Calculated properties

Crystal & Space group & Case & measured & Method & Remark & Result \\
\hline
Al2CaP2 & P6_3/mmc, No. 194 & - & - & a thermal average over PBEsol's bands (fitted to HSE06's) & - & electron conductivity effective mass (HSE06) 0.372 m₀; HSE06 hole conductivity mass m*_cond 0.269 m₀ \\
VCa3N3 & Cmcm, No. 63 & - & - & HSE06 & - & largest principal value of the lattice thermal conductivity tensor at 300 K (HSE06, phonon BTE) 9.09 W/mK \\
NbZrC2 & R-3m, No. 166 & - & - & r2SCAN & - & ρph(300 K) along the best-conducting direction (r2SCAN, SOC-corrected where applicable) 20.34 uOhm cm \\
Ba5Sb2O2 (102) & P4/mmm, No. 123 & - & - & r2SCAN+rVV10 & - & surface energy γ 0.60 J/m^2 \\
9R-barium germanate & - & temperature: 300 & - & PBEsol & - & largest eigenvalue of the κl tensor at 300 K (Peierls–Boltzmann equation, DFT-PBEsol) 3.58 W/mK; directionally averaged isotopically pure lattice thermal conductivity κ_lat at 300 K from the Boltzmann transport equation with the PBEsol functional 3.50 W/mK; relative contribution of four-phonon processes to the scattering of heat-carrying modes at 300 K, from the Boltzmann transport equation with the PBEsol functional 11.8 %; thermal-conductivity-weighted median phonon mean free path Λ50 at 300 K (Boltzmann transport, PBEsol) 17.1 nm; κL along a at 300 K (PBEsol, phonon BTE) 3.58 W/mK; b-axis lattice thermal conductivity κ_lat at 300 K (PBEsol, phonon BTE) 3.58 W/mK \\
olivine ScLiGeO4 & - & - & - & r2SCAN & - & G-modulus 63 GPa; Young's modulus E 157 GPa \\
Zn3Sc2 & Cmcm, No. 63 & - & - & r2SCAN & the magnetic order is undecided & net spin moment 0.00 μB per atom \\
NbZr3C4 & R-3m, No. 166 & - & - & anisotropic Eliashberg theory in r2SCAN & - & r2SCAN superconducting critical temperature from the anisotropic Eliashberg equations with any spin–orbit coupling (SOC) correction applied 5.5 K \\
CuZr2Ge4 (170) & Cmcm, No. 63 & - & - & r2SCAN & - & E_vac − EF 4.31 eV \\
pilsenite (Bi4Te3) & R-3m, No. 166 & - & - & Meep, on r2SCAN+D4 & - & 193 nm extinction ratio as a wire-grid polarizer 8.3 dB; WGP transmittance at 193 nm 22 % \\
MoCa6O8 & Fm-3m, No. 225 & - & - & HSE06 & - & computed energy band gap 1.81 eV \\
Ga2Ag2TeS3 & C2, No. 5 & - & - & HSE06 & - & computed energy band gap 1.95 eV \\
calcite-type vanadium borate & - & temperature: 300 & - & HSE06 & - & 4ph share of the total scattering rate of heat-carrying phonons at 300 K (HSE06 phonon BTE) 3.2 %; HSE06 BTE mean free path Λ50 at 50% thermal conductivity accumulation at 300 K 45.6 nm \\
chalcopyrite ZnSiSb2 & - & - & - & r2SCAN+rVV10 & - & max. principal κL (300 K, BTE, r2SCAN) 21.78 W/mK \\
monoclinic gallium(III) selenide & - & - & bulk modulus = 51 GPa (powder, high-pressure X-ray diffraction) & r2SCAN & - & B0 35 GPa \\
NdBO3 (neodymium orthoborate) & Pnma, No. 62 & - & - & the Bethe-Salpeter equation (on r2SCAN's bands) & - & S1 exciton binding energy (BSE) 0.776 eV; singlet–triplet energy gap ΔEST 50.0 meV; polarization-maximized oscillator strength of the lowest bright excitonic transition 1.4 per nm³; total oscillator strength f_tot of the first bright exciton 0.45 per nm³; energy difference ΔE between the first non-dark singlet state and the lowest singlet state 9 meV; energy of the first bright exciton relative to the lowest singlet exciton 9 meV \\
Ti8C3N4 & C2/m, No. 12 & - & - & r2SCAN, for the best-conducting or the mean polarisation & above a zero of ε1 at 2.30 eV that is too damped to count & ħω_p of the lowest plasmon (most conductive polarisation or polarisation average) 12.41 eV \\
Ag3AsS4 (silver thioarsenate) & Pmn2_1, No. 31 & - & - & HSE06 & - & computed energy band gap 1.71 eV \\
AsTeSe & P21/c & - & - & HSE06+D3 & - & computed smallest direct gap 0.29 eV; density 5.96 g/cm³; ΔE vs. competing phases 47 meV/atom \\
vaterite-type erbium orthoborate & C2/c, No. 15 & - & volume = 10.79 Å³/atom (293 K, diffraction) & r2SCAN & - & volume per atom 10.6 Å³/atom \\
Lu3AlO6 & R-3 & - & - & r2SCAN & - & phononic thermal conductivity κph parallel to the crystallographic a axis at 300 K from the BTE at the r2SCAN level 11.95 W/mK; BTE-calculated b-direction phonon thermal conductivity κph at 300 K in r2SCAN 11.95 W/mK; c-axis κ_lat at 300 K from first-principles Boltzmann transport (r²SCAN) 10.60 W/mK; r2SCAN BTE mean free path Λ50 at 50% thermal conductivity accumulation at 300 K 127.8 nm; κL (avg., isotopically pure, 300 K, r2SCAN-BTE) 11.50 W/mK; four-phonon contribution to the total scattering rate of heat-carrying phonons at 300 K (BTE, r2SCAN) 2.0 % \\
Nb3Ba4O10 & I4/mmm, No. 139 & - & - & r2SCAN & - & root-mean-square Fermi speed ⟨v_F²⟩^(1/2) 5.05 10⁵ m/s; ħω_p,a 4.05 eV; unscreened plasma frequency along b 4.05 eV; plasma frequency ωp along c 1.50 eV \\
LaSe2 & P21/c & - & - & an optimally tuned hybrid (PBE-based, with a spin-orbit correction) & - & offset of the lowest direct gap above the band gap, calculated with the optimally tuned hybrid 0.58 eV \\
Au4Ba5 & Cmce, No. 64 & - & - & PBEsol & - & volume per atom 33.9 Å³/atom \\
Ba3(PO4)2 (barium orthophosphate) & R-3m, No. 166 & (0001)-oriented surface & - & r2SCAN+rVV10 & - & IP 4.51 eV \\
SnMgAsP (211) & I2_12_12_1, No. 24 & - & - & r2SCAN+rVV10 & - & surface energy γ 0.90 J/m^2 \\
PtPrSb & P6_3mc, No. 186 & - & - & r2SCAN & - & density 10.22 g/cm³; ΔE vs. competing phases 16 meV/atom; DOS(EF) 0.25 per eV per atom \\
TbKSe4 & P4/nbm, No. 125 & - & - & DD-r2SCANH & 4f levels left out & DD-r2SCANH minimum direct gap minus fundamental gap 0.99 eV \\
Hf4PdC3 & R-3m & - & - & r2SCAN & - & density 12.60 g/cm³; ΔE vs. competing phases 57 meV/atom; cohesion energy 7.54 eV per atom; DOS(EF) 0.37 per eV per atom \\
MnTi2O2(PO4)2 & P21/c & temperature: 300, grain: 20, mass of: Mn, mass: 24.3 & - & Boltzmann equation in r2SCAN+U, with Mn's mass set to 24.3 & - & average frequency-normalised phonon broadening at 300 K from Boltzmann transport in r2SCAN+U with a modified mass for one element 2.11 %; coherence fraction κC/κL at 300 K (r2SCAN+U, BTE, one element's mass changed) 14.12 %; four-phonon scattering fraction for heat-carrying phonons at 300 K (BTE, r2SCAN+U, one element's mass changed) 9.5 %; phonon MFP at 50% κL accumulation at 300 K from the r2SCAN+U BTE with the atomic mass of one element modified 25.1 nm \\
TaLaCa2O6 & Pc, No. 7 & - & - & r2SCANh & - & computed smallest direct gap 5.67 eV; computed band gap including spin-orbit coupling 5.48 eV; density 6.07 g/cm³; ΔE vs. competing phases -10 meV/atom \\
NiMg3O4 & Pm-3m, No. 221 & temperature: 300, mass of: Ni, mass: 24.3 & - & Boltzmann equation in the hybrid HSE06, with Ni's mass set to 24.3 & without scattering by spins & κph,b (300 K, HSE06 BTE, modified mass for one atomic species) 58.02 W/mK; c-axis lattice thermal conductivity κl at T = 300 K from Boltzmann transport with the HSE06 hybrid functional and a modified mass for one element 58.02 W/mK \\